Calculated properties

Q: What does MACE-MPA-0 (machine-learned potential) give for Na<sub>2</sub>Ti<sub>2</sub>Sb<sub>2</sub>O (space group I4/mmm) (-2.4% (001) biaxial strain)?
A: The cell volume per atom is 19.9 A^3/atom.
Experiment gives unstrained Na2Ti2Sb2O (I4/mmm) a volume of 20.40 Å³/atom (diffraction).

Task: estimate the PET-OMat-S (machine-learned potential) result for Na3GdBr6 (space group R3) (-0.75% uniaxial strain along [0001]).
Answer: cell volume per atom 32.4 A^3/atom

Q: What does GGA-PBEsol give for InGaAlAs3 (space group P3m1)?
A: The cell volume per atom is 24.6 A^3/atom.

Task: estimate the PET-MAD-S 1.6+D3(BJ) (machine-learned potential) result for rhombohedral LiNbO<sub>3</sub> (space group R3c) (uniaxial strain ε = -1.2% along [0001]).
Answer: cell volume per atom 10.3 A^3/atom
In the lab, unstrained LiNbO3 (R3c) shows a volume of 10.62 Å³/atom (300 K, diffraction).

Task: estimate the PET-OMAD-S+D3(BJ) (machine-learned potential) result for ordered AlTe<sub>0.5</sub>Se<sub>0.5</sub> (space group P-6m2).
Answer: cell volume per atom 26.1 A^3/atom

Q: What does GGA-PBE give for V3Ni3Sb4 (space group I-4)?
A: The cell volume per atom is 17.3 A^3/atom.

Q: What does PBEsol+D3(BJ) give for CaSnO2 (space group P4mm) (remark: doubtful: it relaxed to a cell whose proportions differ from the given one's by over 8%)?
A: The cell volume per atom is 15.7 A^3/atom.

Task: estimate the GGA-PBEsol result for AlZnInO<sub>4</sub> (space group R3m).
Answer: cell volume per atom 11.2 A^3/atom

Task: estimate the MACE-MPA-0 (machine-learned potential) result for TaNbO<sub>5</sub> (space group Pmn2<sub>1</sub>).
Answer: cell volume per atom 14.4 A^3/atom

Q: What does GGA-PBE give for SrHgPBr (space group Pmm2) (uniaxial strain ε = +2% along [001])?
A: The cell volume per atom is 32.5 A^3/atom.

Task: estimate the r2SCAN+D3(BJ)-ATM result for LaNbO4 (space group I41/a) (at 3 GPa).
Answer: cell volume per atom 13.7 A^3/atom
Measurements on LaNbO4 (C2/c) at ambient pressure find a volume of 13.85 Å³/atom (diffraction).

Task: estimate the GGA-PBE result for Sc<sub>2</sub>PbS<sub>4</sub> (space group Pnma) (uniaxial strain ε = +1% along [001]).
Answer: cell volume per atom 21.9 A^3/atom
Measurements on unstrained Sc2PbS4 (Pnma) find a volume of 21.40 Å³/atom (diffraction).

Task: estimate the rev-vdW-DF2 result for ordered GaTe<sub>0.25</sub>Se<sub>0.75</sub> (space group P-3m1).
Answer: cell volume per atom 26.4 A^3/atom

Task: estimate the BLYP result for Sr<sub>3</sub>AsSb (space group Pm-3m) (1.5 GPa).
Answer: cell volume per atom 39.5 A^3/atom

Q: What does LAK give for LuTaO<sub>4</sub> (space group P-4m2)?
A: The cell volume per atom is 11.4 A^3/atom.
In the lab, LuTaO4 (P2/c) shows a volume of 11.92 Å³/atom (diffraction).

Task: estimate the PET-OMAD-S (machine-learned potential) result for CsCl-type CsAu.
Answer: cell volume per atom 36.0 A^3/atom
As measured, it has a volume of 38.60 Å³/atom (293 K, diffraction).

Q: What does SevenNet-l3i5 (machine-learned potential) give for CuFe5Se6 (space group P-3m1) (-3% uniaxial strain along [11-20])?
A: The cell volume per atom is 16.1 A^3/atom.

Q: What does CHGNet 0.3.0+D3(BJ) (machine-learned potential) give for TiSn2S6 (space group P-3m1) (+1.6% biaxial strain in the (0001) plane)?
A: The cell volume per atom is 21.2 A^3/atom.

Q: What does GGA-PBEsol give for double perovskite Sr<sub>2</sub>MgWO<sub>6</sub> (space group I4/m) (-2% (001) biaxial strain)?
A: The cell volume per atom is 12.1 A^3/atom.

Task: estimate the PET-OMAD-S (machine-learned potential) result for YTaO<sub>4</sub> (space group P-4m2) (6 GPa).
Answer: cell volume per atom 10.8 A^3/atom
When YTaO4 (P2/c) at ambient pressure is measured, the volume is 12.22 Å³/atom (diffraction).

Q: What does GGA-PBE give for Ba<sub>3</sub>CdNb<sub>2</sub>O<sub>9</sub> (space group P-3m1)?
A: The cell volume per atom is 14.9 A^3/atom.

Task: estimate the LDA result for InBP2 (space group R3m).
Answer: cell volume per atom 17.5 A^3/atom

Task: estimate the GGA-PBE result for SnGe<sub>2</sub>Se<sub>3</sub> (space group Cm).
Answer: cell volume per atom 25.1 A^3/atom

Q: What does GGA-PBE give for LiInO<sub>2</sub> (space group P-6m2) (4 GPa)?
A: The cell volume per atom is 12.3 A^3/atom.